Calculated properties

According to GGA-PBE, the Ni-Cu-In-Sn compound Ni₂Cu₂In₃Sn (#25) (with the lattice vectors of Au₂Cu₂In₃Sn) has a mean nearest-neighbour distance of 2.687 Å and a ⟨dNN⟩ (Ni site, 9-fold coordination) of 2.785 Å.
According to GGA-PBE, titanium orthosilicate (#4) (remark: doubtful) has a directionally averaged hole effective mass (harmonic mean) of 1.711 m0.
At the MACE-MPA-0 (machine-learned potential) level, HgSiBi2 (P3m1) shows an E_form of 0.32 eV/atom.
At the GGA-PBEsol level, scandium aluminum nitride (ScAl₂N₃) (#71) shows a lowest zone-centre optic mode frequency (negative when imaginary) of 237.3 cm^-1, a mean high-frequency relative permittivity of 7.054 and a n∞ (orientational average) of 2.656.
According to GGA-PBEsol, strontium calcium zirconium oxide (SrCaZr₂O₆) (#123) (remark: doubtful: it includes the strain energy of another functional's geometry) has an E_form of -3.26 eV/atom.
At the PET-MAD-S 1.6 (machine-learned potential) level, β-Ga2Se3 (Cc) (-2.25% biaxial strain in the (001) plane) shows a strain energy per atom of 6.988 meV atom⁻¹ and a half-trace of the in-plane stress tensor (compression negative) of -2.124 GPa.
At the WC level, tantalum nitride (#194) shows a DOS near EF (about ±0.2 eV) of 0.234 states/eV per atom and a mean Fermi speed of 5.388 10⁵ m/s.
According to GGA-PBEsol, TiCrCSi (#160) (under uniaxial strain of -4.5% in the [0001] direction, other dimensions fixed) has a DOS near EF (about ±0.2 eV) of 0.855 states/eV per atom, a mean Fermi speed of 2.354 10⁵ m/s, a strain energy per atom of 25.77 meV atom⁻¹ and a σ (uniaxial, tension positive) of -16.19 GPa.
According to r²SCAN, ilmenite-type sodium niobate (#148) (remark: doubtful: it includes the strain energy of another functional's geometry) has a ΔE (vs. Pm3̄m phase) of -24.20 meV atom⁻¹.
At the GGA-PBEsol level, zirconium indium sulfide (Zr₂InS₃) (#164) (remark: doubtful: it includes the strain energy of another functional's geometry) shows an E_form of -1.31 eV/atom.
At the DFT-LDA level, ZrTiO4 (Pc) (-3.6% biaxial strain in the (010) plane, other dimensions held) shows a theoretical electronic band gap of 3.04 eV. In experiments on unstrained ZrTiO4 (alloy, Pbcn), the band gap is 3.65 eV (diffuse reflectance at room temperature).
According to GGA-PBEsol, ThCr2Si2-type BaNi₂As₂ has a unit cell dimension a of 4.087 Å, a c-axis lattice parameter of 11.64 Å, a ρ_calc of 6.910 g/cm3, a mean nearest-neighbour distance of 2.546 Å, a shortest center-to-vertex distance in the Ba coordination polyhedron of 3.395 Å and a first-shell Ba bond distance (max.) of 3.556 Å. Experimentally, BaNi2As2 (I4/mmm) has a = 4.136, c = 11.66 Å (ThCr2Si2 type, single crystal, 200 K, single-crystal neutron diffraction).